Calculated properties

Calculations on Au2In (space group I4/mmm) with LAK yield a ΔEf of -0.17 eV/atom.

Calculations on Mg2Cd2SeTe3 (space group Cm) (+1.6% uniaxial strain along [001]) with r2SCAN yield an average volume per atom of 32.8 Å3/atom.

With PBEsol, we obtain for Ba2FeNbO6 (space group Amm2) (+1.6% biaxial strain in the (001) plane) an average DOS within approximately ±0.2 eV of the Fermi level of 0.214 states/eV per atom, a spin polarisation in the vicinity of the Fermi level of -62.45 % and a maximum local spin moment of 3.411 μ_B.

Calculations on cubic perovskite BaNbO3 (space group Pm-3m) with PBE yield an average DOS within approximately ±0.2 eV of the Fermi level of 0.258 states/eV per atom, a G_Hill of 89.03 GPa, an isotropic Young's modulus in the Voigt–Reuss–Hill (VRH) scheme of 227.3 GPa, a C11 of 312.8 GPa, a C12 of 97.87 GPa and a C44 of 78.50 GPa.

Calculations on TiWRu2 (space group P4/mmm) (-3% biaxial strain in the (001) plane) with r2SCAN yield a unit-cell parameter a of 2.888 Å, a lattice parameter c of 6.827 Å, a mass density of 12.65 g/cm^3, an average nearest-neighbor distance of 2.627 Å, a minimum first-shell coordination distance d_min of Ru of 2.591 Å and a distance from ruthenium to the furthest atom in its first coordination sphere of 3.188 Å.

With HSE06@PBE, we obtain for GaAl2N3 (space group C222) (at 2.5 GPa) a calculated E_gap of 4.62 eV. Experiment gives GaAl2N3 (alloy, P63mc) a band gap of 4.87 eV (film, optical transmittance and reflectance).

Calculations on a 2D sheet of InGaSe2 with PBE (remark: doubtful) yield an ionization energy of 5.82 eV.

Calculations on a 2D sheet of Sn4Se4TeS3 (on the lattice of Zr4Se4TeS3) with HSE06 yield a calculated E_gap of 1.29 eV.

With PBEsol+U, we obtain for NiWO4 (space group P2/c) (+1.5% uniaxial strain along [001], other dimensions held) (remark: doubtful) an orientationally averaged effective hole mass (harmonic average) of 1.292 m_e.

Calculations on Ta3VC2 (space group P6_3/mmc) with PBEsol yield a magnetic moment per atom of 0.20 μB per atom.

Calculations on Fe6GaSn (space group P4/mmm) (at 5 GPa) with PBEsol yield a relative change in volume ΔV/V0 of -2.422 %.

Calculations on CoTi (space group Pm-3m) (on the lattice of CoAl) with r2SCAN yield an average DOS within approximately ±0.2 eV of the Fermi level of 0.617 states/eV per atom, a spin polarisation in the vicinity of the Fermi level of 65.79 % and a maximum local spin moment of 1.094 μ_B.